Calculated properties

orthorhombic lead chlorobromide (space group Cmmm, no. 65), constrained to the CaBrCl lattice
functional: PET-MAD-S 1.6 (machine-learned potential)
lowest q = 0 optical phonon frequency ν_opt (minus sign if imaginary): -60.69 1/cm

Mn2RuAuSb2 (space group P-4m2)
functional: HSE
magnetic moment per atom: 1.34 Bohr magnetons per atom

tetragonal Au2USi2 (space group I4/mmm, no. 139)
functional: GGA-PBEsol
mass per unit volume: 12.85 g/cm³
mean nearest-neighbour (NN) spacing: 2.550 Å
lattice parameter a: 4.136 Å
unit-cell edge length c: 10.39 Å
mean distance between the gold site and the 4 closest atoms: 2.533 Å
lab value: a = 4.2, c = 10.26 Å (tetragonal ThCr2Si2 type, single crystal, 30 K, single-crystal neutron diffraction)

BaNiGe2 (space group Cmcm), on the lattice of CaNiGe2
functional: GGA-PBEsol
average DOS within approximately ±0.2 eV of the Fermi level: 0.595 states/eV per atom
polycrystalline shear modulus in the Voigt-Reuss-Hill approximation: 56.05 GPa
VRH Young's modulus: 148.5 GPa
Poisson's ratio (Voigt–Reuss–Hill average): 0.325
longitudinal wave velocity of the polycrystalline aggregate: 5.221 km s⁻¹
transverse wave speed cT in a polycrystalline solid: 2.661 km s⁻¹

tetragonal iron thioindate (space group I-4, no. 82), (110) biaxial strain, ε = -0.5%
functional: r²SCAN
maximum spin magnetic moment on a single atom: 3.414 Bohr magnetons
strain energy: 0.365 meV atom⁻¹
⟨σ∥⟩ (tension positive): -0.398 GPa

Pb4CdS3Se2 (space group I4mm)
functional: revTPSS
remark: doubtful: it includes the strain energy of another functional's geometry
formation energy per atom: -0.54 eV atom⁻¹

trigonal Hf2MoSe3Te3 (space group P3m1, no. 156), constrained to the MoW2Se3Te3 lattice
functional: vdW-DF-cx
theoretical Eg: 0.00 eV

orthorhombic Ni7PdPtFe3 (space group Pmmm, no. 47)
functional: PBEsol+SOC
average DOS within approximately ±0.4 eV of the Fermi level: 0.978 states/eV per atom
maximum spin magnetic moment on a single atom: 2.926 Bohr magnetons
maximum magnitude of the site-projected orbital moment: 0.070 Bohr magnetons

Mn2Fe2Al7 (space group C2/m)
functional: PET-OMat-S (machine-learned potential)
volume per atom: 13.5 A^3/atom

tetragonal Pt3Fe5 (space group I-4m2, no. 119), at a pressure of 6 GPa
functional: GGA-PBEsol
average DOS within approximately ±0.2 eV of the Fermi level: 1.039 states/eV per atom
spin polarisation in the vicinity of the Fermi level: -16.17 %
maximum spin magnetic moment on a single atom: 2.804 Bohr magnetons

orthorhombic HgPbSe2 (space group Pmc2_1, no. 26)
functional: r²SCAN
hole effective mass (harmonic mean over directions): 0.575 m_e
median energy of optical excitations: 3.930 eV

tetragonal Pt2Co (space group I4/mmm, no. 139), +2% equibiaxial strain in (001), other strain components zero
functional: r²SCAN
magnetic moment per atom: 0.91 Bohr magnetons per atom